1. Hf2WTiO8 (Pm), -1.6% biaxial strain in the (001) plane: GGA-PBEsol largest W–ligand distance in the first coordination shell 2.040 Å, strain perpendicular to the (001) plane 2.029 %
2. CaRuO3 (I4/mcm): revPBE net magnetization 0.1 μ_B/atom
3. CsSnIBr₂ (P4/mmm), uniaxial [110] strain of +1%: DFT-LDA energy relative to the unstrained structure 0.280 meV per atom, tension-positive uniaxial stress 0.205 GPa
4. TiSSe, two-dimensional structure: r²SCAN N(E) within ~0.2 eV of E_F 0.203 states/eV per atom
5. FeGa₂Te₄ (P4̄2m): DFT-LDA computed electronic band gap 0.0 eV
6. GeSi₃ (R3m), (0001) plane strained biaxially by +3%: HSE computed electronic band gap 1.0 eV
7. Pb₂SnTiO₆ (P4mm): GGA-PBE polycrystalline shear modulus in the Voigt-Reuss-Hill approximation 29.71 GPa, VRH-averaged elastic modulus E 78.16 GPa, stiffness matrix element C11 174.9 GPa, stiffness matrix element C12 92.17 GPa, stiffness matrix element C13 53.29 GPa, stiffness matrix element C33 52.44 GPa
8. MgHgSeTe (P3m1): GGA-PBEsol volumetric mass density 5.798 g/cc, mean nearest-neighbour distance 2.650 Å, lattice parameter a 4.447 Å, lattice constant c 7.215 Å, mean Mg-site bond distance (CN = 4) 2.709 Å
9. mercury(II) selenide (HgSe) (P3₂21): PBE0 computed direct band gap 2.640 eV; vs measured: HgSe (F-43m): band gap 0.0 eV (zero-gap material)
10. AlB2-type yttrium diboride, (0001) plane strained biaxially by -1%: r²SCAN V/N 12 Å^3/atom; vs measured: unstrained YB2 (P6/mmm): volume 12.12 Å³/atom (diffraction)
11. GeSn₂N₄ (Pm): PET-OMat-S (machine-learned potential) formation energy from the elements 0.2 eV atom⁻¹
12. MnWP₂O₈ (P2₁/m): r²SCAN maximum local spin moment 4.560 Bohr magnetons